## Se3 Sn4 Ta4 Te1 in I4mm, +2% (001) biaxial strain
HSE06+D3(BJ) results
volume: 22.1 Å^3/atom

## Ba1 O6 Sc2 Sn1 in P4/mmm
r²SCAN results
formation energy per atom: -2.55 eV/atom

## SrTiO3 in Imma
GGA-PBEsol results
orientationally averaged effective hole mass (harmonic average): 1.471 m0

## Zn2Sn2As3P in C2
PET-OMat-S (machine-learned potential) results
formation energy per atom: -0.19 eV/atom

## cubic perovskite BaFeO3, under uniaxial strain of +2.4% in the [111] direction
r²SCAN results
volume: 12.4 Å^3/atom
measured: unstrained BaFeO3 (R3m): volume 13.08 Å³/atom (293 K, diffraction)

## Ca1 Fe1 Ge2 Ir1 in I-4m2
PET-OMat-S (machine-learned potential) results
lowest zone-center optical phonon frequency (negative if imaginary): 106.5 cm-1

## Os1 Pd1 Sc2 in P4/mmm, constrained to the Sc2OsNi lattice
HSEsol results
B_0: 199 GPa

## Ca2 Mg5 Si3 in P4mm
PET-MAD-S 1.6 (machine-learned potential) results
B_0: 48 GPa

## Ba1 Cd1 La1 Sr1 Te4 in P2/m
SG4 results
remark: doubtful: the average over energy may be far from the value at the Fermi level itself, and can even change the other way
density of states N(E) averaged over approximately E_F ± 0.4 eV: 0.457 states/eV per atom

## Ga4 In1 P5 in Cm
r²SCAN results
formation energy per atom: -0.48 eV/atom

## Ca3 O1 Si1 in Pm-3m
RPA@r2SCAN results
formation energy per atom: -1.57 eV/atom

## Mg1 Pb3 Sn1 Te5 in R3m
vdW-DF2 results
orientationally averaged effective hole mass (harmonic average): 0.140 m0

## chalcopyrite ZnSnAs2 in I-42d, -0.75% biaxial strain in the (001) plane
HSEsol results
calculated band gap: 0.61 eV
measured: unstrained ZnSnAs2 (I-42d): band gap 0.73 eV

## In4 S3 Te1 in C2/m, Cm ordering, 50% unlike pairs
HSE results
calculated band gap: 1.71 eV

## Al5 As1 Ga1 N5 in P1
r²SCAN results
electron effective mass: 0.26 m0

## Hf2 Se7 Te1 Zr2 in Pm, under uniaxial strain of -1.5% in the [100] direction
HSE06+D3 results
volume: 26.2 Å^3/atom

## Mg1 Rh1 Sc2 in P4/mmm
HSE12s results
C44: 60.72 GPa
ν_H: 0.310
longitudinal sound velocity v_l (polycrystalline): 5.119 km s⁻¹
v_t (polycrystal): 2.688 km s⁻¹
Θ_D (elastic): 330.6 K

## Au8 In1 in I4/mmm, under uniaxial strain of -2.25% in the [110] direction
r²SCAN results
cell length a: 8.733 Å
c: 4.232 Å
ρ: 17.41 g cm⁻³
mean distance to the closest neighbouring atom: 2.910 Å
min. In–1NN distance: 2.912 Å
longest In bond length in the first coordination shell: 2.979 Å

## Hf2 Se6 Ti1 in C2/m
HSE06+D3 results
volume: 24.5 Å^3/atom

## B2 VRu in Pm-3m, at 16 GPa
HSE results
density of states N(E) averaged over approximately E_F ± 0.2 eV: 1.109 states/eV per atom
average v_F: 4.211 10⁵ m/s

## Al4 Au2 La2 Pd1 Pt1 in Amm2
mTASK results
remark: doubtful
density of states N(E) averaged over approximately E_F ± 0.2 eV: 0.490 states/eV per atom

## 1T-tin diselenide in P-3m1, +1.5% (10-10) biaxial strain
r2SCAN+D3(BJ) results
electron effective mass: 0.35 m0
measured: SnSe2 (P-3m1): electron mass 0.4 m_e (single crystal, effective mass, n-type, uncertainty 0.2)

## Co1 La5 Sn1 in P4/mmm, (001) biaxial strain, ε_∥ = -3.6%, ε_⊥ = 0
r²SCAN results
density of states N(E) averaged over approximately E_F ± 0.2 eV: 1.073 states/eV per atom
energy relative to the unstrained structure: 29.31 meV atom⁻¹
⟨σ_∥⟩ (tension positive): -4.636 GPa

## AuCu2Mg in I-4m2
HSE results
density of states N(E) averaged over approximately E_F ± 0.2 eV: 0.242 states/eV per atom
average v_F: 13.65 10⁵ m/s

## Cu1 Hf1 Zr1 in P4/nmm
MS-PBEl results
remark: doubtful: it includes the strain energy of another functional's geometry
formation energy per atom: -0.17 eV/atom

## TaAg in Pm-3m, on the lattice of TaRu
GGA-PBEsol results
reflectance at 589 nm: 61.48 %
refractive index at 589 nm: 2.187
extinction coefficient k at 589 nm: 3.543
refractive index at 193 nm: 2.413
extinction coefficient k at 193 nm: 2.327

## WMoTe4 in Amm2
r2SCAN+rVV10 results
calculated lowest direct bandgap: 1.133 eV

## Al2 Co8 Mo1 W1 in P3m1
GGA-PBEsol results
remark: without LO-TO splitting
highest-frequency Γ mode without LO–TO splitting: 423 cm-1

## delta-U2Ti
SCAN results
remark: doubtful: it includes the strain energy of another functional's geometry
formation energy per atom: -0.13 eV/atom

## C1 Hf1 Mo1 N1 in P3m1
PET-OMat-S (machine-learned potential) results
G_H: 139.2 GPa
polycrystalline Young's modulus (Hill): 356.2 GPa
C11: 449.4 GPa
C12: 148.0 GPa
C13: 163.4 GPa
C33: 605.1 GPa

## LaTlInBiSe4 in P2/m
PET-MAD-S 1.6 (machine-learned potential) results
formation energy per atom: -1.03 eV/atom

## Al1 B4 N5 in Imm2
MACE-MPA-0 (machine-learned potential) results
formation energy per atom: -1.10 eV/atom